Calculated properties

| crystal | space group | functional | remark | result | measured |
|---|---|---|---|---|---|
| Na3O4Tc | P2/c, #13 | HSE06 | - | theoretical least direct gap 1.56 eV | - |
| Ni2Pt3O8 | C2/m | HSE06 | - | theoretical least direct gap 2.90 eV; theoretical band gap with spin-orbit coupling 2.86 eV | - |
| CdCuF6K2 | P4/mmm, #123 | r2SCAN | - | theoretical least direct gap 0.75 eV | - |
| Br6SnTlTm | P312, #149 | HSE06 | 4f levels left out | theoretical least direct gap 3.99 eV; theoretical band gap with spin-orbit coupling 3.71 eV; theoretical least direct gap with spin-orbit coupling 3.81 eV | - |
| Br4CsHg2In | P1, #1 | HSE06 | - | theoretical least direct gap 3.05 eV; theoretical band gap with spin-orbit coupling 2.89 eV; theoretical least direct gap with spin-orbit coupling 3.03 eV | - |
| Br6Li2U | P-31c, #163 | HSE06 | - | theoretical least direct gap 3.04 eV | - |
| Al2MgO4 | P3m1, #156 | r2SCAN | - | theoretical least direct gap 5.68 eV | - |
| AuLaSnTe3 | Cmcm, #63 | HSE06 | - | theoretical least direct gap 1.29 eV; theoretical band gap with spin-orbit coupling 0.50 eV; theoretical least direct gap with spin-orbit coupling 1.13 eV | - |
| CsNaOs2O8 | P-3m1 | r2SCAN | - | theoretical least direct gap 0.23 eV; theoretical band gap with spin-orbit coupling 0.23 eV | - |
| ZnTe | F-43m | GW (G0W0@r²SCAN) | - | theoretical least direct gap 2.65 eV; quasiparticle weight at valence top 0.78; quasiparticle weight at conduction bottom 0.80; theoretical band gap with spin-orbit coupling 2.38 eV; theoretical least direct gap with spin-orbit coupling 2.38 eV | band gap 2.39 eV (2 K), band gap 2.28 eV (cubic, 300 K, direct) |
| As2SbSr3 | P-62m, #189 | r²SCAN+rVV10 | - | theoretical least direct gap 0.93 eV; theoretical band gap with spin-orbit coupling 0.00 eV | - |
| PmSeCl | P21/m | r²SCAN+rVV10 | 4f levels left out | theoretical least direct gap 2.62 eV | - |
| O3ScY | P63cm, #185 | HSE06 | - | theoretical least direct gap 4.87 eV; theoretical band gap with spin-orbit coupling 4.86 eV | O3ScY (amorphous): band gap 6.0 eV (film) |
| K2Li2O4Pu | C2/m, #12 | r2SCAN | - | theoretical least direct gap 1.53 eV; theoretical band gap with spin-orbit coupling 1.20 eV | - |
| As2CeO8Rb3 | P-3m1, #164 | HSE06 | - | theoretical least direct gap 3.79 eV | - |
| C8H2O4F4·2H2O | P21/c, #14 | HSE06 | - | theoretical least direct gap 4.12 eV; theoretical band gap with spin-orbit coupling 4.01 eV | - |
| Gd2SnAt2 | P-3m1 | HSE06 | - | theoretical least direct gap 0.29 eV | - |
| TiTeSe4 | Imma | HSE06 | - | theoretical least direct gap 0.59 eV; theoretical band gap with spin-orbit coupling 0.48 eV; theoretical least direct gap with spin-orbit coupling 0.57 eV | - |
| NiMoO4 | P21/c | HSE06 | - | theoretical least direct gap 4.52 eV | NiMoO4 (C2/m): smallest direct gap 2.99 eV (single crystal, 295 K, optical absorption) |
| CuLi2RbSe2 | I4/mmm, #139 | HSE06 | - | theoretical least direct gap 3.75 eV; theoretical band gap with spin-orbit coupling 3.15 eV; theoretical least direct gap with spin-orbit coupling 3.63 eV | - |
| CdMgTe2 | P3m1, #156 | HSE06 | - | theoretical least direct gap 1.89 eV; theoretical band gap with spin-orbit coupling 1.52 eV; theoretical least direct gap with spin-orbit coupling 1.60 eV | - |
| Cs3S11Ta2 | P21/c, #14 | HSE06 | - | theoretical least direct gap 2.68 eV; theoretical band gap with spin-orbit coupling 2.65 eV; theoretical least direct gap with spin-orbit coupling 2.67 eV | - |
| C10H12F4I2N2O2 | P21/c, #14 | r²SCAN+rVV10 | - | theoretical least direct gap 2.54 eV; theoretical band gap with spin-orbit coupling 2.54 eV | - |
| Cl6Fe2Li | C2, #5 | HSE06 | - | theoretical least direct gap 1.95 eV | - |
| GaInMgSe4 | I-4, #82 | GW (G0W0@r²SCAN) | - | theoretical least direct gap 3.18 eV; quasiparticle weight at valence top 0.77; quasiparticle weight at conduction bottom 0.80; theoretical band gap with spin-orbit coupling 3.05 eV; theoretical least direct gap with spin-orbit coupling 3.05 eV | - |
| Br6CsMnTm | P312, #149 | r²SCAN+U+rVV10 | 4f levels left out | theoretical least direct gap 4.23 eV | - |
| CuF2 | Pbca, #61 | HSE06 | - | theoretical least direct gap 5.02 eV | - |
| C4H4BrKN2O3 | P21/c, #14 | HSE06 | - | theoretical least direct gap 4.50 eV; theoretical band gap with spin-orbit coupling 4.40 eV | - |
| CuHgO4Ra2 | P4/mmm, #123 | HSE06 | - | theoretical least direct gap 2.69 eV; theoretical band gap with spin-orbit coupling 1.85 eV | - |
| Bi2Li3Se6Tm | C2/m, #12 | HSE06 | 4f levels left out | theoretical least direct gap 2.52 eV | - |
| AsAuO3 | C2/m, #12 | HSE06 | - | theoretical least direct gap 0.34 eV; theoretical band gap with spin-orbit coupling 0.29 eV; theoretical least direct gap with spin-orbit coupling 0.29 eV | - |
| AcAlO6W | P-31c, #163 | r2SCAN | - | theoretical least direct gap 3.43 eV; theoretical band gap with spin-orbit coupling 3.31 eV | - |